DFT results

Compound	Symmetry	System	experiment	Method	Remark	Result
As5Ga6Sb	P3m1	+1.5% biaxial strain in the (11-20) plane	-	SevenNet-l3i5 (machine-learned potential)	-	cell volume per atom 25.2 Å³ per atom
PtS4Zr	P2/m	-2% uniaxial strain along [010]	-	PBE+D3(BJ)	-	electron effective mass 0.42 mₑ
CoFe8Mn3	R32	-	-	DFT (PBEsol)	-	cell volume per atom 9.9 Å³ per atom
Pb4Se5Sn	I4/mmm	+2% biaxial strain in the (001) plane, other dimensions held	-	DFT (PBE)	doubtful: the gap is so narrow that the bands may be inverted	directionally averaged hole effective mass (harmonic mean) 0.145 mₑ
ordered WSi1.5Ge0.5	Amm2	+0.8% biaxial strain in the (001) plane	-	DFT-LDA	-	average DOS within approximately ±0.2 eV of the Fermi level 0.114 states/eV per atom
ordered NiGe0.5Si0.5	Pmn21	+3% biaxial strain in the (001) plane, other dimensions held	-	DFT (PBE)	-	⟨σ_∥⟩ (tension positive) 8.802 GPa
CaMnO4Sn	Imma	-	-	DFT (PBE)	-	cell volume per atom 14.1 Å³ per atom
PtSiTi	Pnma	-2.4% biaxial strain in the (100) plane	-	MACE-MPA-0 (machine-learned potential)	-	E_strain 18.23 meV atom⁻¹; ⟨σ_∥⟩ (tension positive) -8.134 GPa
AlNi2W	Fm-3m	at 8 GPa	-	AM05	-	average DOS within approximately ±0.2 eV of the Fermi level 0.628 states/eV per atom
aluminum tantalate	Cmc21	-	-	SCAN	-	calculated minimum direct band gap 3.781 eV
Ge3IrPd3Pt2	Pm	-1.5% biaxial strain in the (010) plane	-	r2SCAN meta-GGA	-	cell volume per atom 15.2 Å³ per atom
BGaS2	P-6m2	+2.4% biaxial strain in the (0001) plane	-	DFT-LDA	-	cell volume per atom 17.2 Å³ per atom
Ag7LiO4	R-3m	-	-	DFT (PBEsol)	-	directionally averaged hole effective mass (harmonic mean) 0.445 mₑ
AlAs3GaIn	Imm2	+3% biaxial strain in the (100) plane	-	DFT (PBE)	-	E_strain 16.20 meV atom⁻¹; ⟨σ_∥⟩ (tension positive) 3.371 GPa
cubic perovskite lanthanum scandate	Pm-3m	-	LaScO3 (Pnma): band gap 6.0 eV (onset of optical conductivity)	HSE06 hybrid DFT	-	calculated minimum direct band gap 4.205 eV
lithium indium telluride	R-3m	-	-	DFT (PBEsol)	-	average band velocity magnitude at E_F 3.789 10⁵ m/s; G_H 20.52 GPa; E_VRH 51.41 GPa; C11 71.00 GPa; C12 24.82 GPa; C13 20.67 GPa
Ag2GeIn2S6	Cc	-	-	r2SCAN+rVV10	-	directionally averaged hole effective mass (harmonic mean) 1.001 mₑ
GaH2O4Y	Pm	-2% biaxial strain in the (001) plane	-	HSEsol	-	calculated band gap E_g 4.89 eV
ordered Ga0.5Al0.5P0.375As0.625	Pm	-0.8% uniaxial strain along [010]	-	GFN1-xTB (tight binding)	-	cell volume per atom 22.2 Å³ per atom
GaO3Sc	R-3c	-	-	r2SCANh	-	calculated minimum direct band gap 4.709 eV
CoFO3Te	P21/c	-	-	r2SCAN meta-GGA	-	magnetization M 0.00 Bohr magnetons per atom
Au5Sr	P6/mmm	-	volume 21.10 Å³/atom (diffraction)	MS2	-	cell volume per atom 20.7 Å³ per atom
ordered MoS0.25Se1.75	Cm	-0.8% uniaxial strain along [010]	-	GFN1-xTB (tight binding)	doubtful: it relaxed to a cell whose proportions differ from the given one's by over 8%	calculated minimum direct band gap 1.117 eV
HfS2Se2Sn	Cm	+2.4% biaxial strain in the (001) plane	-	MACE-MPA-0 (machine-learned potential)	-	E_strain 6.509 meV atom⁻¹; ⟨σ_∥⟩ (tension positive) 1.615 GPa